First-principles data

* rhombohedral ZnHg$_{3}$S$_{2}$Te$_{2}$ in R3m, #160, constrained to the CdHg$_{3}$S$_{2}$Te$_{2}$ lattice: PBEsol (remark: without LO-TO splitting) highest phonon wavenumber at q = 0 (without LO–TO splitting) 253 cm⁻¹
* rhombohedral Cd$_{2}$Hg$_{2}$ZnS$_{5}$ in R3m, #160, +0.75% equibiaxial strain in (0001): HSE06 (remark: without LO-TO splitting) highest phonon wavenumber at q = 0 (without LO–TO splitting) 319 cm⁻¹
* tetragonal Na$_{2}$SeI$_{4}$ in I4/mmm, #139: PBEsol (remark: without LO-TO splitting) highest phonon wavenumber at q = 0 (without LO–TO splitting) 163 cm⁻¹
* cubic AuGaSn in F$\bar{4}$3m, #216: PBEsol (remark: without LO-TO splitting) highest phonon wavenumber at q = 0 (without LO–TO splitting) 134 cm⁻¹
* InGa2Se2 in Cm, on the lattice of InGa2Te2: r2SCAN (remark: without LO-TO splitting) highest phonon wavenumber at q = 0 (without LO–TO splitting) 163 cm⁻¹
* beta-TaNO in P21/c, +1.6% biaxial strain in the (010) plane: r2SCAN (remark: without LO-TO splitting) highest phonon wavenumber at q = 0 (without LO–TO splitting) 837 cm⁻¹ [measured: unstrained TaNO (P21/c): highest zone-centre phonon 835 cm⁻¹ (powder, Raman at ambient conditions)]
* Na2InGaH4 in Amm2, +1.6% uniaxial strain along [001]: r2SCAN (remark: without LO-TO splitting) highest phonon wavenumber at q = 0 (without LO–TO splitting) 1665 cm⁻¹
* rhombohedral SrNi$_{4}$O$_{8}$ in R$\bar{3}$m, #166: r2SCAN (remark: without LO-TO splitting) highest phonon wavenumber at q = 0 (without LO–TO splitting) 640 cm⁻¹
* cubic MnCu$_{4}$In in F$\bar{4}$3m, #216, +1% uniaxial strain parallel to [110]: PET-OMat-S (machine-learned potential) (remark: without LO-TO splitting) highest phonon wavenumber at q = 0 (without LO–TO splitting) 317 cm⁻¹
* triclinic TlHSe in P$\bar{1}$, #2: PET-MAD-S 1.6+D3(BJ) (machine-learned potential) (remark: without LO-TO splitting) highest phonon wavenumber at q = 0 (without LO–TO splitting) 4292 cm⁻¹
* trigonal Ge$_{3}$SeTe$_{2}$ in P3m1, #156: PBEsol (remark: without LO-TO splitting) highest phonon wavenumber at q = 0 (without LO–TO splitting) 183 cm⁻¹
* trigonal CaMgVI$_{6}$ in P312, #149, (0001)-plane biaxial strain: +2%, cell clamped out of plane: r²SCAN+D3(BJ) (remark: without LO-TO splitting) highest phonon wavenumber at q = 0 (without LO–TO splitting) 218 cm⁻¹
* Al3As2Sb in Imm2: PBEsol (remark: without LO-TO splitting) highest phonon wavenumber at q = 0 (without LO–TO splitting) 350 cm⁻¹
* orthorhombic SnSi$_{3}$C$_{2}$Ge$_{2}$ in Pmm2, #25: SevenNet-0 (machine-learned potential) (remark: doubtful: it relaxed to a cell whose proportions differ from the given one's by over 8%; without LO-TO splitting) highest phonon wavenumber at q = 0 (without LO–TO splitting) 773 cm⁻¹
* tetragonal Au$_{4}$Ag in I4/mmm, #139: EAM (force field) (remark: without LO-TO splitting) highest phonon wavenumber at q = 0 (without LO–TO splitting) 140 cm⁻¹
* hexagonal W$_{2}$GaC in P6$_{3}$/mmc, #194, pressurized to 3 GPa: PBEsol (remark: without LO-TO splitting) highest phonon wavenumber at q = 0 (without LO–TO splitting) 660 cm⁻¹
* hexagonal LaCuO$_{2}$ in P6$_{3}$/mmc, #194, +1% equibiaxial strain in (0001): r2SCAN (remark: without LO-TO splitting) highest phonon wavenumber at q = 0 (without LO–TO splitting) 714 cm⁻¹ [measured: unstrained LaCuO2 (3-layer polytype, R-3m): highest zone-centre phonon 652 cm⁻¹ (powder, Raman)]
* MnIrRhSn in Pmmm: LDA (remark: not the ground state; without LO-TO splitting) highest phonon wavenumber at q = 0 (without LO–TO splitting) 240 cm⁻¹
* orthorhombic SiSn in Pmna, #53: PBEsol (remark: without LO-TO splitting) highest phonon wavenumber at q = 0 (without LO–TO splitting) 459 cm⁻¹
* monoclinic CaHfSi$_{2}$O$_{7}$ in C2, #5: r²SCAN+D3(BJ) (remark: without LO-TO splitting) highest phonon wavenumber at q = 0 (without LO–TO splitting) 1039 cm⁻¹
* rhombohedral SnGe$_{4}$ in R3m, #160: PET-OMat-S (machine-learned potential) (remark: without LO-TO splitting) highest phonon wavenumber at q = 0 (without LO–TO splitting) 264 cm⁻¹
* orthorhombic MgScTiCSn in Pmmm, #47, +0.75% uniaxial strain parallel to [010]: MACE-MPA-0 (machine-learned potential) (remark: without LO-TO splitting) highest phonon wavenumber at q = 0 (without LO–TO splitting) 435 cm⁻¹
* orthorhombic Ga$_{3}$AlAsBi$_{3}$ in Pmm2, #25: r2SCAN (remark: without LO-TO splitting) highest phonon wavenumber at q = 0 (without LO–TO splitting) 312 cm⁻¹
* hexagonal KClF$_{2}$ in P6$_{3}$/mmc, #194: GAM (remark: without LO-TO splitting) highest phonon wavenumber at q = 0 (without LO–TO splitting) 531 cm⁻¹